First-principles data

Substitutional N on the O site (NO) (site 5 of 5) in SiO₂ (C2) (N doping level: 6.25%) was studied in PBEsol, where its calculated widest DOS gap near the Fermi level EF equals 4.215 eV and its calculated highest occupied to lowest unoccupied eigenvalue gap equals 0.571 eV. As measured, undoped SiO2 (quartz, P3121) has a band gap of 9.0 eV (approximate).
TaAlO₄ (I4₁md) was studied in HSE06@PBE, where its calculated widest DOS gap near the Fermi level EF equals 4.597 eV and its calculated highest occupied to lowest unoccupied eigenvalue gap equals 4.597 eV.
gaspéite (NiCO₃) was studied in HSEsol, where its calculated widest DOS gap near the Fermi level EF equals 5.188 eV, its calculated highest occupied to lowest unoccupied eigenvalue gap equals 5.188 eV and its largest local magnetic moment (spin contribution) equals 1.732 μ_B. Experimentally, it has an ordered moment of 1.9 μB (for Ni, at 4.5 K, by neutron diffraction, on a powder).
Within HSE06@PBE, substitutional N on the O site (NO) in hexagonal HgO ((0001)-oriented, in-plane biaxial strain of -0.75%, 1 of 12 sites doped) is found to have a calculated widest DOS gap near the Fermi level EF of 1.626 eV, a calculated highest occupied to lowest unoccupied eigenvalue gap of 1.626 eV, a total magnetic moment per cell of 1 μ_B and a largest local magnetic moment (spin contribution) of 0.277 μ_B. As measured, undoped HgO (Pnma) has a band gap of 1.9 eV (powder).
Substitutional Ga on the Cd site (GaCd) in PtCdF₆ (R-3) (1 out of 4) was studied in HSE06@PBE, where its calculated widest DOS gap near the Fermi level EF equals 2.432 eV, its calculated highest occupied to lowest unoccupied eigenvalue gap equals 2.432 eV and its largest local magnetic moment (spin contribution) equals 0.722 μ_B.
Within PBEsol, Sn substituting for Sb (next to 2 Al and 2 Ga) in GaAl2Sb3 (Cm) (1 in 15) is found to have a calculated widest DOS gap near the Fermi level EF of 0.737 eV and a calculated highest occupied to lowest unoccupied eigenvalue gap of 0.000 eV.
Within GFN1-xTB (tight binding), substitutional B on the C site (BC) in 2H-SiC (P6₃mc) (1 out of 18) is found to have a calculated widest DOS gap near the Fermi level EF of 2.352 eV and a calculated highest occupied to lowest unoccupied eigenvalue gap of 0.000 eV. When undoped SiC (2H, P63mc) is measured, the band gap is 3.2 eV.
A neutral Se antisite on the Pt site (SePt) (site 2 of 2) in PdPtSe₂S₂ (P-1) (supercell size: 24 atoms) was studied in HSE06@PBE, where its calculated widest DOS gap near the Fermi level EF equals 0.872 eV and its calculated highest occupied to lowest unoccupied eigenvalue gap equals 0.872 eV.